Simulation summary

Calculations on Co2HfSi2 (I4/mmm) (-1.6% biaxial strain in the (001) plane) with r²SCAN yield a DOS within ~0.2 eV of EF of 0.388 states/eV per atom.
With PBE+D3(BJ), we obtain for BiSb3Se3Te3 (R3m) (+0.8% uniaxial strain along [100]) a calculated E_gap of 0.19 eV.
Calculations on ordered Hf0.5Ti0.5N (P-6m2) with PBE (remark: doubtful) yield an average Fermi velocity of 4.226 10⁵ m/s.
Calculations on ordered Sn0.5Si0.5O2 (Pmma) (on the lattice of GeSiO4) with PBE0@PBE yield a calculated E_gap of 6.41 eV.
When CdO (Fm-3m) is measured, the volume is 12.95 Å³/atom (diffraction). With LDA, we obtain for zinc-blende cadmium(II) oxide a V/N of 15.8 Å³ per atom.
Measurements on NaSi2N3 (Cmc21) find a volume of 10.59 Å³/atom (293 K, diffraction). With PBEsol, we obtain for NaSi2N3 (Cmc2_1) a V/N of 10.6 Å³ per atom.
With PBE, we obtain for cubic SrHfO3 (Pm-3m) (-0.8% uniaxial strain along [110]) a relative permittivity εr (electronic contribution, averaged over directions) of 4.362 and a static refractive index n(0) averaged over directions of 2.088.
With r²SCAN, we obtain for MnNiSe2 (P-3m1) (on the lattice of FeNiSe2) (remark: doubtful) a calculated E_gap of 0.00 eV.
With PBE, we obtain for EuZnSe2 (R-3m) a V/N of 24.2 Å³ per atom.
Calculations on KCoF3 (potassium cobalt trifluoride) (P4/mmm) (-3% uniaxial strain along [100], other dimensions held) with SevenNet-l3i5 (machine-learned potential) yield an E_strained − E_unstrained of 4.709 meV/atom and a stress along the uniaxial loading direction (positive for tension) of -3.857 GPa.
With PBE, we obtain for TiSiC2 (P6_3mc) (+1.6% biaxial strain in the (11-20) plane, other dimensions held) (remark: doubtful) an ε(0) of 19.7.
With PBEsol, we obtain for NiVSbO6 (Cc) (remark: not the ground state) a V/N of 13.6 Å³ per atom.
With PBE, we obtain for ordered Mg0.75Zn0.25O (P4/mmm) (remark: doubtful: it includes the strain energy of another functional's geometry) a total energy with respect to the R-3m structure of -2.27 meV/atom.
Calculations on Na3LiI4 (P-43m) with PBEsol yield a bulk modulus of 12 GPa.
With PBEsol, we obtain for CuBiO2 (P4mm) a V/N of 14.0 Å³ per atom.
With MACE-MPA-0 (machine-learned potential), we obtain for Sc2GaN3 (P-3m1) (on the lattice of Sc2AlN3) a Hill shear modulus of 130.2 GPa, a Hill Young's modulus EH of 330.4 GPa, a second-order elastic constant C11 of 446.8 GPa, a second-order elastic constant C12 of 160.8 GPa, a second-order elastic constant C13 of 117.7 GPa and a second-order elastic constant C33 of 454.2 GPa.
Calculations on a free-standing 2D crystal of ordered AlTe0.5Se0.5 (on the lattice of Ga2TeSe) with PBE (remark: without LO-TO splitting) yield a highest optical phonon frequency at Γ of 430 1/cm.
Calculations on Mg3Pb3S4Se2 (Cm) with SevenNet-l3i5 (machine-learned potential) yield a V/N of 23.7 Å³ per atom.
With PBE, we obtain for InGaAl8P10 (Cm) a ΔEf of -0.56 eV/atom.
Calculations on TlMn6VO12 (C2/m) with PBE+U yield an a of 10.75 angstrom, a b-axis lattice constant of 7.361 angstrom, a length of lattice vector c of 7.628 angstrom and a β (conventional cell) of 134.3 °.
Calculations on W3Mo3PtAg (Pmmm) with PET-MAD-S 1.6 (machine-learned potential) yield a bulk modulus of 230 GPa.
With LDA, we obtain for InSb3S6 (R3m) a ΔEf of -0.41 eV/atom.
Calculations on ordered NaTa0.5Nb0.5O3 (R3) (-2% biaxial strain in the (0001) plane) with PBE yield a calculated E_gap of 4.34 eV.
In the lab, Tl2S (R-3) shows a band gap of 1.2 eV. With mBJ, we obtain for Tl2S (thallous sulfide) (P6_3/mmc) a calculated E_gap of 0.39 eV.